crystal; symmetry; measured; functional; rigidity modulus μ of the isotropic aggregate [GPa]; polycrystalline elastic modulus E [GPa]; isotropic transverse contraction ratio; elastic tensor component C11 [GPa]; elastic tensor component C12 [GPa]; elastic tensor component C13 [GPa]
smithsonite (ZnCO3); -; -; AM05; 52.4; 138; 0.314; 245; 112; 74.2
wurtzite BeO; -; shear modulus 165 GPa (293 K, polycrystal average from single-crystal data), Young's modulus 345 GPa, Poisson's ratio 0.26 (ceramic, 99.5% BeO), C11 460.6 GPa (single crystal, 300 K), C12 126.5 GPa (single crystal, 300 K), C13 88.5 GPa (hexagonal); PBE0; 167; 402; 0.206; 464; 128; 91.5
B1 LiCl; -; shear modulus 19.26 GPa (rock salt, 295 K, Hill average of single-crystal constants, ultrasonic pulse), Young's modulus 47.97 GPa (NaCl structure, polycrystal, 298 K, Voigt-Reuss-Hill average of single-crystal constants, from single-crystal elastic constants), Poisson's ratio 0.245 (298 K), C11 49.27 GPa (B1, single crystal, 298 K, adiabatic), C12 22.8 GPa (rock-salt, single crystal, 298 K); AM05; 21.1; 51.5; 0.220; 53.3; 19.4; 19.4
CsCl-type ZnTm; -; shear modulus 38.1 GPa (single crystal, 300 K, Hill average of measured single-crystal elastic constants), Young's modulus 97 GPa (single crystal, 300 K, Hill average of measured single-crystal elastic constants), Poisson's ratio 0.27 (single crystal, 300 K, Hill average of measured single-crystal elastic constants), C11 103 GPa (300 K), C12 55.2 GPa (at 300 K); r2SCAN+D3; 43.2; 109; 0.260; 112; 57.7; 57.7
Nb2CAs MAX phase; P63/mmc; -; GGA-PBE; 121; 303; 0.255; 330; 110; 160
Mg10Si3O18H4; Pnn2, no. 34; Mg10Si3O18H4 (superhydrous B, Pnnm): shear modulus 96.99 GPa (Hill average of single-crystal elastic constants), Poisson's ratio 0.24 (Hill average of single-crystal elastic constants); rVV10; 88.9; 220; 0.238; 257; 64.5; 90.8
orthorhombic PbCsBr3; Pnma, no. 62; Young's modulus 15.8 GPa; PBE+D3; 6.37; 17.1; 0.344; 28.1; 12.6; 17.2
PbAlO(BO3); Pnma; -; GGA-PBEsol; 46.8; 117; 0.252; 76.7; 34.2; 82.3
hematite (Fe2O3); -; shear modulus 88.2 GPa (α-alumina structure, single crystal, 300 K, dislocation shear modulus from single-crystal stiffnesses, not isotropic average), Young's modulus 200 GPa (hematite, approximate), Poisson's ratio 0.308 (hematite, polycrystal, 298 K, ultrasonic interferometry), C11 355.9 GPa (single crystal, 298 K, ultrasonic); HSE06+D3; 96.7; 254; 0.313; 379; 181; 148
cubic Mg2Ge; -; shear modulus 46.8 GPa (Voigt average from measured stiffnesses), C11 118 GPa (single crystal, 298 K, adiabatic), C12 23 GPa (sound velocities); HSEsol; 49.1; 114; 0.163; 124; 22.9; 22.9
hcp Ru; -; shear modulus 173 GPa (hcp), Young's modulus 414 GPa (static), Poisson's ratio 0.25 (hcp), C11 563 GPa (hcp, 300 K), C12 187.8 GPa (hcp, single crystal, 298 K, adiabatic), C13 167.4 GPa (hexagonal, single crystal, 293 K, ultrasonic); r²SCAN; 209; 520; 0.245; 610; 200; 188
Cs2AgBiBr6; Fm-3m; Young's modulus 22.6 GPa, C11 40.2 GPa (single crystal, 293 K, Brillouin light scattering), C12 17.63 GPa (single crystal, inelastic X-ray scattering); optB86b-vdW; 10.0; 26.7; 0.331; 45.9; 16.5; 16.5